First-principles data

formula	space group	system	theory	remark	result	measured
AlInGa2O6	P-3m1	+0.75% biaxial strain in the (10-10) plane	GGA-PBE	-	conduction-band effective mass 0.23 m_e	-
ordered Ga₀.₅Al₀.₅N	P3m1	-0.75% equibiaxial strain in (112̄0)	DFT-LDA	-	computed bandgap 3.25 eV	-
WC-type TaC	-	-	MACE-MPA-0 (machine-learned potential)	without LO-TO splitting	maximum zone-center phonon frequency (no LO-TO splitting) 385 cm-1	-
MoSeTe	P3̄m1	-	optB88-vdW	-	computed smallest direct gap 1.097 eV	-
TiNbCo4Al2	Pmm2	-	r²SCAN+rVV10	-	density of states within about 0.2 eV of the Fermi energy 0.833 states/eV per atom	-
CuO	P63mc	-	PET-OMat-S (machine-learned potential)	-	B_0 136 GPa	-
CdZnTe2	P-4m2	-	PBE+D4+SOC	-	volume per atom 31.3 Å³ per atom	-
Bi₂Se₃	Pnma	-	PET-OMAD-S (machine-learned potential)	-	volume per atom 27.4 Å³ per atom	volume 28.11 Å³/atom (diffraction)